| Compound | Symmetry | Case | measured | Functional | V/N [Å3/atom] |
|---|---|---|---|---|---|
| C6H18BGaO | P2_1/c | at 0.5 GPa | C6H18BGaO (P21/c) at ambient pressure: volume = 9.26 Å³/atom (190 K, diffraction) | HSE06+D3 | 8.2 |